DFT results

Q: What does LDA (VWN) give for TiMo2C3 (P-6m2)?
A: The density of states within about 0.4 eV of the Fermi level is 0.450 states/eV per atom.

Q: What does DFT (PBEsol) give for WTi3Si4 (Pmm2) (-0.5% biaxial strain in the (010) plane)?
A: The density of states within about 0.2 eV of the Fermi level is 0.476 states/eV per atom, the energy relative to the unstrained cell is 0.539 meV/atom and the mean in-plane stress, positive in tension is -1.257 GPa.

Task: estimate the DFT (PBEsol) result for Hf1 O7 Ti1 Y2 (Cm).
Answer: hole mass (harmonic mean over directions) 1.504 m_e

Task: estimate the AM05 result for As1 Ga1 In1 P1 (Pmm2) (+2.4% uniaxial strain along [010]) (remark: without LO-TO splitting).
Answer: highest zone-center phonon 321 cm⁻¹

Task: estimate the revPBE result for Mg2 Pd1 Zn1 (P4/mmm).
Answer: bulk modulus 59 GPa

Q: What does rev-vdW-DF2 give for Ge2 Sc2 Te5 (P-3m1) (+3% uniaxial strain along [1-100], other dimensions held)?
A: The energy relative to the unstrained cell is 5.717 meV/atom and the uniaxial stress, positive in tension is 2.142 GPa.

Task: estimate the rSCAN result for N8 Nb1 Ti7 (C2/m).
Answer: calculated band gap 0.00 eV

Q: What does SevenNet-0 (machine-learned potential) give for S1 Se1 Zn2 (P3m1) (-1.2% biaxial strain in the (0001) plane)?
A: The volume is 21.6 Å³ per atom.

Task: estimate the MACE-MPA-0 (machine-learned potential) result for RuRhAl (P3m1).
Answer: bulk modulus 232 GPa

Q: What does r2SCAN+rVV10 give for Hf3 O8 Zr1 (P-4m2)?
A: The electron effective mass is 1.04 electron masses.

Task: estimate the DFT (PBE) result for PtPdF8 (C2) (-1% uniaxial strain along [100]).
Answer: lattice constant a 9.395 Å, lattice constant b 6.052 Å, lattice constant c 6.699 Å, density 5.529 g/cm³, mean distance to the nearest neighbour 1.928 Å and shortest distance from Pt to its first shell of neighbours 1.891 Å

Q: What does DFT (PBEsol) give for Hg1 S3 Te3 Zn5 (P3m1)?
A: The volume is 24.5 Å³ per atom.

Q: What does DFT (PBEsol) give for matlockite (PbFCl) (P4/nmm) (at 2 GPa)?
A: The change in volume is -3.104 %.

Q: What does PET-OMat-S (machine-learned potential) give for Ge1 Pt1 Ru1 Si1 (Pm)?
A: The formation energy is -0.50 eV per atom.

Q: What does DFT (PBEsol) give for Au2 Sb1 (P4/nmm)?
A: The volume is 20.2 Å³ per atom.

Q: What does DFT (PBEsol) give for cupric oxide (P42/mmc)?
A: The lowest optical phonon at the zone centre (negative if imaginary) is 175.7 cm⁻¹.

Task: estimate the DFT (PBE) result for alpha-BiB3O6 (C2) (+1.5% biaxial strain in the (100) plane).
Answer: lattice constant a 6.805 Å, lattice constant c 6.797 Å, density 4.420 g/cm³, mean distance to the nearest neighbour 1.458 Å, shortest distance from B to its first shell of neighbours 1.344 Å and longest distance from B to its first shell of neighbours 1.508 Å
Measurements on BiB3O6 (C2) find a = 7.12, b = 4.995, c = 6.508 Å (four-circle X-ray diffraction, on the paper's own axes). Measurements on unstrained BiB3O6 (α, C2) find a density of 5.033 g/cm³ (single crystal).

Q: What does DFT (LDA) give for H1 I2 Na3 (P4/mmm)?
A: The formation energy is -1.00 eV per atom.

Q: What does rev-vdW-DF2 give for Cd4 S1 Se2 Te1 (Pmm2)?
A: The density is 6.680 g/cm³, the mean distance to the nearest neighbour is 2.758 Å, the lattice constant a is 4.072 Å, the lattice constant b is 11.48 Å, the lattice constant c is 4.078 Å and the mean distance from the Cd site to its 3 nearest neighbours is 2.825 Å.

Task: estimate the DFT (PBE) result for C5 Si3 Sn2 (Cm).
Answer: formation energy 0.23 eV per atom

Q: What does rSCAN give for a sheet of tin monoxide (+4% uniaxial strain in its plane, at right angles to a shortest lattice vector, other dimensions held) (remark: doubtful: it relaxed to a cell whose proportions differ from the given one's by over 8%)?
A: The electron effective mass is 0.55 electron masses.

Task: estimate the DFT (r2SCAN) result for Ba2 La1 O6 Ta1 (R-3).
Answer: calculated smallest direct gap 4.218 eV

Task: estimate the DFT (PBEsol) result for Cd1 Mg4 O5 (I-4m2) (-1.6% biaxial strain in the (001) plane).
Answer: volume 12.6 Å³ per atom

Task: estimate the DFT (PBE) result for Ru1 Si1 Zr1 (P-62m).
Answer: density of states within about 0.2 eV of the Fermi level 0.465 states/eV per atom